[LAK] B33 HfPt: energy of formation = -1.2 eV per atom [experimental value: formation enthalpy = -1.171 eV/atom (experimental value quoted from Gachon et al.)]
[DD-RSH-CAM with spin-orbit coupling] rock-salt barium selenide (Fm-3m, No. 225), structure relaxed with r2SCAN+rVV10: theoretical band gap = 3.3 eV [experimental value: band gap = 3.58 eV]
[PBE+U] Bi2Mo3O12 (P21/c): electronic permittivity = 5.18
[r2SCANh] Ba1 F4 Fe1 (Cmc21, No. 36): lattice constant a = 4.280 Å, lattice constant b = 14.831 Å, lattice constant c = 5.701 Å [experimental value: a = 4.24 Å (on the paper's own axes)]
[PET-OMATPES (a learned potential that was trained on r2SCAN), at its own relaxed structure and not DFT's] mercuric chloride (Pnma, No. 62): volume = 28 Å³ per atom [experimental value: volume = 27.37 Å³/atom (diffraction)]
[DFT-PBEsol] sodium hexatitanate (C2/m, No. 12): volume = 12 Å³ per atom [experimental value: volume = 12.20 Å³/atom (diffraction)]
[DFT-PBE] Al3 F14 Na5 (P4/mnc, No. 128): theoretical least direct gap = 6.56 eV
[B3LYP] ZnAl2O4 spinel (Fd-3m): isotropic shear modulus = 111 GPa, isotropic Young's modulus = 282 GPa, isotropic Poisson's ratio = 0.268, elastic constant C11 = 296 GPa, elastic constant C12 = 155 GPa, elastic constant C13 = 155 GPa [experimental value: shear modulus = 95.1 GPa (gahnite, Voigt-Reuss-Hill average, Brillouin scattering), Young's modulus = 282 GPa (polycrystal), C11 = 295 GPa (spinel, single crystal, 298 K, Brillouin scattering), C12 = 163 GPa (spinel, single crystal, 298 K, Brillouin scattering)]
[optB86b-vdW] inverse spinel magnesium indium sulfide (Imma, No. 74): lattice constant a = 7.672 Å, lattice constant b = 7.591 Å, lattice constant c = 10.742 Å
[DFT (r2SCAN)] cubic boron phosphide: energy of formation = -0.5 eV per atom [experimental value: formation enthalpy = -27.6 kcal/mol (cubic, 298 K)]
[r2SCAN0] hexagonal MnPtGa (P63/mmc): lattice constant a = 4.349 Å, lattice constant c = 5.627 Å [experimental value: a = 4.328, c = 5.576 Å (diffraction)]
[RPBE] chalcocyanite (copper sulfate) (remark: it relaxed far from the starting structure): energy of formation = -0.9 eV per atom [experimental value: formation enthalpy = -184.36 kcal/mol (chalcocyanite)]
[BEEF-vdW] K2Ca(CO3)2 (R-3m): volume = 15 Å³ per atom [experimental value: volume = 13.76 Å³/atom (diffraction)]
[revPBE] α-Na2B4O7 (P-1): volume = 12 Å³ per atom [experimental value: volume = 11.34 Å³/atom (298 K, diffraction)]
[r2SCAN+U+rVV10] BiCu3O2(SeO3)2Cl francisite: volume = 15 Å³ per atom [experimental value: volume = 14.73 Å³/atom (diffraction)]
[r2SCAN+D3] ZB indium phosphide: electronic permittivity = 9.59 [experimental value: electronic permittivity = 9.61]